1. gold chromium oxide (Au2CrO2) (space group P-3m1, #164), +1% biaxial (0001) strain at constant perpendicular cell length: CHGNet 0.3.0 (machine-learned potential) lowest optical phonon at the zone centre (negative if imaginary) -31.19 cm⁻¹
2. MoIr5 (space group Cmmm), at 8 GPa: r2SCAN+SOC density of states within about 0.2 eV of the Fermi level 0.673 states/eV per atom
3. TiMoPtAl intermetallic (space group Pmmm, #47): r²SCAN electron-phonon coupling constant λ 0.714, electrons' mean free path at 300 K 2.861 nm
4. Al2SrPo4 (space group I422, #97): DSH+SOC computed band gap 1.02 eV
5. β-BiAsO4, (110)-plane biaxial strain: -0.5%: HSE06 computed smallest direct gap 4.540 eV
6. radium strontium oxide (Ra4SrO5) (space group I4/m, #87): r²SCAN hole mass (harmonic mean over directions) 0.933 m_e
7. vanadium cobalt germanide (VCoGe) (space group P63/mmc, #194), (0001)-plane biaxial strain: -0.8%: vdW-DF3-opt1 volume 12.0 Å³ per atom
8. potassium sodium phosphide (KNa2P) (space group Fm-3m, #225): LDA (remark: without LO-TO splitting) highest zone-center phonon frequency 175 cm⁻¹
9. CdTi4C2P (space group P-6m2, #187): PBEsol volume 13.4 Å³ per atom
10. indium gallium sulfide (InGaS3) (space group Cmc21, #36): rVV10 computed band gap 1.26 eV [measured: InGaS3 (P61): band gap = 2.73 eV (imaging spectroscopic ellipsometry)]
11. Au2InGaTe4 (space group P1): r2SCAN+rVV10 (remark: doubtful: it includes the strain energy of another functional's geometry) energy of mixing from AuGaTe2 and AuInTe2 in the P1 structure -19.35 meV/atom
12. Hg2Pd3 intermetallic (space group C2/m, #12), lattice fixed to that of Hg2Ag3: r²SCAN density of states within about 0.2 eV of the Fermi level 0.435 states/eV per atom